Computed values

Calculations on GeSeSnTe (P2<sub>1</sub>/m) with GLLB-SC yield a theoretical energy band gap of 0.77 eV.

Calculations on a corundum-type diindium trioxide(0001) slab (7.3 Å thick) with LDA yield a theoretical energy band gap of 1.76 eV. As measured, bulk In2O3 (corundum (α), R-3c) has an optical gap of 3.7 eV.

Calculations on Hf<sub>3</sub>O<sub>8</sub>Sn (I-42m) with HSEsol yield a theoretical energy band gap of 5.12 eV.

Calculations on Ca2Cd2SbAsI2 (Fmm2) with PBE0@PBE yield a theoretical energy band gap of 2.37 eV.

With PBE0@PBE, we obtain for beta-GaSe (P63/mmc) a theoretical energy band gap of 2.30 eV. In the lab, GaSe (P63/mmc) shows a band gap of 2.0 eV.

With optB86b-vdW, we obtain for an InLi(110) slab (Pm-3m) (9.4 Å thick) a theoretical energy band gap of 0.00 eV.

Calculations on CaLi<sub>2</sub>O<sub>7</sub>Ta<sub>2</sub> (I4/mmm) with PBE yield a theoretical energy band gap of 2.18 eV.

Calculations on Cd2Zn2S3Te (Pm) with HSE06 yield a theoretical energy band gap of 1.74 eV.

With HSE06@PBE, we obtain for the (100) surface of NaBiS2 (Fdd2) (10.2 Å film) a theoretical energy band gap of 1.51 eV. Measurements on NaBiS2 (alloy, Fm-3m) find a band gap of 1.4 eV (nanostructure, optical absorption).

Calculations on 2H-aluminum monophosphide with PBE yield a theoretical energy band gap of 1.96 eV. When AlP (F-43m) is measured, the band gap is 2.45 eV (300 K, indirect absorption edge).

With PBE0@PBE, we obtain for a sheet of Si3H a theoretical energy band gap of 2.35 eV.

Calculations on the (001) surface of ruthenia (RuO<sub>2</sub>) (Pa-3) (9.6 Å thick) with PBEsol yield a theoretical energy band gap of 0.00 eV. When bulk RuO2 (rutile, P42/mnm) is measured, the band gap is 0 eV (metallic, no gap).

With PBEsol, we obtain for an AsIn<sub>3</sub>P<sub>2</sub>(11-20) slab (P3m1) (4.2 Å thick) a theoretical energy band gap of 1.65 eV.

With HSE06@PBE, we obtain for the (11-20) surface of Mg2ZnSTe2 (P3m1) (8.7 Å film) a theoretical energy band gap of 2.71 eV.

With PBE, we obtain for an AgCaP(10-10) slab (P-62m) (12.2 Å thick) a theoretical energy band gap of 0.00 eV.

Calculations on Ni<sub>4</sub>O<sub>8</sub>SiTi (F-43m) with HSE06 yield a theoretical energy band gap of 4.20 eV.

Calculations on CdMgO<sub>6</sub>Zn<sub>4</sub> (R3) with PBE0 yield a theoretical energy band gap of 3.27 eV.

With r2SCAN+D3(BJ), we obtain for KO3Cl phase II (R3m) a theoretical energy band gap of 5.45 eV. Measurements on KO3Cl (P21/m) find a band gap of 8.0 eV (reflection and photoemission yield spectra).

With HSE06, we obtain for Ga<sub>2</sub>N<sub>5</sub>Sc<sub>3</sub> (C2/m) a theoretical energy band gap of 2.27 eV.

Calculations on a 2D form of beta-indium(II) selenide (N = 2 layers) with HSE06+D3(BJ)-ATM yield a theoretical energy band gap of 1.84 eV. In the lab, bulk InSe (P63/mmc) shows a band gap of 1.28 eV.

Calculations on Al<sub>2</sub>GaInSb<sub>4</sub> (Cm) with PBE+D3 yield a theoretical energy band gap of 0.54 eV.

With HSE06@PBE, we obtain for CdPbSTe (R3m) a theoretical energy band gap of 0.68 eV.

Calculations on an AlGaO<sub>3</sub>(11-20) slab (R3c) (4.9 Å thick) with HSE06@PBE yield a theoretical energy band gap of 3.52 eV. In experiments on AlGaO3 (alloy, R-3c), the band gap is 6.45 eV (film, XPS energy-loss onset).

With r²SCAN, we obtain for rhombohedral lithium metaniobate (R3c) a theoretical energy band gap of 3.77 eV. Measurements on it find a band gap of 4.0 eV (approximate).

Calculations on an AgAuCuSn(11-20) slab (P3m1) (4.2 Å thick) with r²SCAN yield a theoretical energy band gap of 0.00 eV.

With HSEsol, we obtain for β-divanadium pentoxide (P2<sub>1</sub>/m) a theoretical energy band gap of 2.72 eV. Measurements on V2O5 (Pmmn) find a band gap of 2.17 eV.

Calculations on AsIn<sub>2</sub>P (Cm) with GW (G0W0 from PBE) yield a theoretical energy band gap of 0.66 eV.

Calculations on ScBAl2N4 (P-42m) with r2SCAN+rVV10 yield a theoretical energy band gap of 2.69 eV.

Calculations on the (001) surface of rock-salt RbCl (Fm-3m) (6.5 Å film) with HSE06@PBE yield a theoretical energy band gap of 6.02 eV. In experiments on bulk RbCl (Fm-3m), the band gap is 8.3 eV.

Calculations on BiCo<sub>2</sub>SbZr<sub>2</sub> (P-4m2) with LDA yield a theoretical energy band gap of 1.00 eV.

With HSE06, we obtain for 1T-chromium ditelluride (P-3m1) a theoretical energy band gap of 0.00 eV.

Calculations on monoclinic GeBiSbTe4 (C2/m) with r2SCAN+rVV10 yield a theoretical energy band gap of 0.47 eV. In experiments on GeBiSbTe4 (trigonal, R-3m), the band gap is 0.2 eV.